Computed values

CaOsO2Se in P4/mmm, at 9 GPa / DFT-PBE / change in volume -7.965 %
Mo₂Ta₂CN₃ in P3m1 / MACE-MPA-0 (machine-learned potential) (remark: without LO-TO splitting) / top optical phonon 543 cm⁻¹
In₃GaO₆ in R3, under biaxial strain of +2% in the (0001) plane / DFT (LDA) / mean electron mass 0.17 electron masses
Ga₄Al₃Sb₇ in R3m / DFT-PBEsol / volume 28.8 Å³ per atom
CaCdAsI in P-6m2 / SCAN / volume 34.4 Å³ per atom
LuYSc₂O₆ in Imm2 / DFT (r2SCAN) / lowest optical phonon at the zone centre (negative if imaginary) -102.5 cm⁻¹ / mean electronic relative permittivity 4.346 / long-wavelength refractive index (mean over directions) 2.085
CdCl2-type NiCl₂ / r2SCAN+rVV10 / largest spin moment on one atom 1.563 μB [measured: ordered moment 2.11 μB (for Ni)]
NaLiFe₂F₆ in Amm2, spin-restricted / vdW-DF-cx / theoretical band gap 0.57 eV
Mg₂PtPd in Fm3̄m, +0.5% strain applied along the [111] axis / DFT (LDA) / density of states within about 0.2 eV of the Fermi level 0.356 states/eV per atom / mean Fermi velocity 7.952 10⁵ m/s
PdTiGe₂ in Pmm2 / DFT-PBEsol / density of states at the Fermi level 0.624 states/eV per atom / mean Fermi velocity 3.648 10⁵ m/s
cooperite (PtS) / GFN1-xTB (tight binding) (remark: doubtful: it relaxed to a cell whose proportions differ from the given one's by over 8%) / lowest optical phonon at the zone centre (negative if imaginary) 75.98 cm⁻¹
AuTlAsCl in P3m1, pressure: 1 GPa / DFT (LDA) (remark: doubtful) / mean Fermi velocity 3.231 10⁵ m/s
CdSnZn₂O₄ in Imm2, pressure: 5 GPa / PBE+D3(BJ) / longest distance from O to its first shell of neighbours 2.264 Å / change in volume -12.22 %
Ti₅VO₁₀ in Amm2, under biaxial strain of +3% in the (001) plane / DFT-PBEsol / longest distance from V to its first shell of neighbours 2.137 Å / strain normal to the (001) plane -4.475 %
CrOCl in P2/c / DFT (LDA) (remark: doubtful) / mean electron mass 2.41 electron masses
WRu₃ in Pm3̄m / PET-OMat-S (machine-learned potential) / longitudinal speed of sound in a polycrystal 5.950 km/s / transverse speed of sound in a polycrystal 3.321 km/s / elastic Debye temperature 452.8 K
Al₄P₃As in Amm2 / DFT-PBEsol / hole mass (harmonic mean over directions) 0.304 m_e / shear modulus (Hill average) 44.13 GPa / Young's modulus (Hill average) 112.5 GPa / Poisson's ratio (Hill average) 0.274 / Vickers hardness (empirical estimate) 6.664 GPa
YMo₄N₅ in P4/mmm, -1.5% strain applied along the [001] axis / DFT-PBEsol / mean transverse strain 0.571 %
cubic AlLaO₃, under uniaxial strain of +3% in the [110] direction, other dimensions fixed / DFT-PBEsol / hole mass (harmonic mean over directions) 0.921 m_e / energy relative to the unstrained cell 11.03 meV/atom / uniaxial stress, positive in tension 11.03 GPa
scheelite-type AgTcO₄, +3% strain applied along the [001] axis / hybrid DFT (HSE06) / theoretical band gap 2.69 eV
TaSiC₂ in P4̄m2 / MACE-MPA-0 (machine-learned potential) / volume 12.1 Å³ per atom
LuYCo₄ in F4̄3m, ↑↓↑↓ spin stacking of (001) planes / DFT-PBE / volume 14.6 Å³ per atom
ScAlIn₂N₄ in P2/m, under biaxial strain of +2% in the (001) plane / DFT-PBE / longest distance from In to its first shell of neighbours 2.438 Å / strain normal to the (001) plane -1.032 %
BaTaO₃ in Pm3̄m / optB88-vdW / energy of formation -3.40 eV per atom
HfSSe, isolated sheet, uniaxial Δa/a0 = +1.6%, with a the shortest lattice vector / SevenNet-0 (machine-learned potential) / energy relative to the unstrained cell 1.649 meV/atom / uniaxial stress, positive in tension 0.818 N/m
tetragonal BiOCl, under uniaxial strain of +2% in the [001] direction, other dimensions fixed / HSE06@PBE / theoretical smallest direct gap 4.113 eV [measured: unstrained BiOCl (P4/nmm): smallest direct gap 3.5 eV (298 K, optical absorption)]
Ni6TlAlN2 in P4/mmm / DFT-PBEsol / lattice constant a 3.782 Å / lattice constant c 7.607 Å / density 9.332 g/cm³ / mean distance to the nearest neighbour 2.043 Å / shortest distance from Al to its first shell of neighbours 2.566 Å / longest distance from Al to its first shell of neighbours 2.674 Å
TiNbO₄ in P4̄m2 / SevenNet-0 (machine-learned potential) / lowest optical phonon at the zone centre (negative if imaginary) 48.13 cm⁻¹
AuBi₃ in P4/mmm / SevenNet-0 (machine-learned potential) / energy relative to the Fm-3m structure -68.56 meV/atom
InGa₃P₄ in Amm2 / DFT-PBE (remark: without LO-TO splitting) / top optical phonon 350 cm⁻¹
Ba₄Y₂ScSbSe₁₀ in Cm / optB88-vdW / hole mass (harmonic mean over directions) 2.200 m_e
NbNiGe₂Si₂ in F222 / DFT-PBEsol / volume 14.5 Å³ per atom